DFT results

| compound | space group | case | theory | result | experimental value |
|---|---|---|---|---|---|
| Ru<sub>3</sub>PtO<sub>8</sub> | Cmmm, orthorhombic | nitrogen substitutional on oxygen (site 2 of 3), 3.12% N substitution | DFT-PBEsol | lattice constant a 6.332 Å; lattice constant b 6.357 Å; lattice constant c 6.221 Å; mean distance from the doped site to its 3 nearest neighbours 1.908 Å; change in volume per atom 0.072 % | - |
| SnGeSTe | R3m, rhombohedral | - | DFT-PBEsol | lattice constant a 4.112 Å; lattice constant c 20.52 Å | - |
| monoclinic K<sub>2</sub>SnBr<sub>6</sub> | - | selenium substitutional on bromine (site 3 of 3), 4.17% Se substitution | DFT-PBEsol | lattice constant a 7.360 Å; lattice constant b 7.455 Å; lattice constant c 12.89 Å; mean distance from the doped site to its nearest neighbour 2.558 Å; change in volume per atom -0.009 % | - |
| B2 MgAg | Pm-3m, cubic | - | DFT-PBE | lattice constant a 3.333 Å; density 5.929 g/cm³; mean distance to the nearest neighbour 2.886 Å; mean distance from Mg to its 8 nearest neighbours 2.886 Å | a = 3.31 Å (CsCl type, 298 K), density = 6.111 g/cm³ (beta', single crystal, 77 K) |
| MoSeS | P-3m1 | Te substituting for Se (site 2 of 2), 1 in 12 | r2SCAN+D3(BJ) | lattice constant a 3.241 Å; lattice constant c 25.50 Å; mean distance from the doped site to its 3 nearest neighbours 2.687 Å; change in volume per atom 1.096 % | - |
| Li<sub>3</sub>Al<sub>2</sub> | R-3m, rhombohedral | - | DFT-PBE | lattice constant a 4.459 Å; lattice constant c 14.15 Å; density 1.529 g/cm³; mean distance to the nearest neighbour 2.734 Å; shortest distance between two atoms 2.719 Å | a = 4.508, c = 14.259 Å |
| In<sub>4</sub>AlP<sub>4</sub>As | R3m, rhombohedral | - | DFT-PBEsol | lattice constant a 4.127 Å; lattice constant c 50.61 Å; density 4.573 g/cm³; mean distance to the nearest neighbour 2.500 Å; shortest distance between two atoms 2.360 Å | - |
| ordered GaAs<sub>0.8</sub>Sb<sub>0.2</sub> | Cm, monoclinic | silicon substitutional on gallium (site 5 of 5), 1/15 substitution | DFT-PBEsol | lattice constant a 7.109 Å; lattice constant b 4.101 Å; lattice constant c 16.62 Å; mean distance from the doped site to its 4 nearest neighbours 2.428 Å; change in volume per atom 0.418 % | - |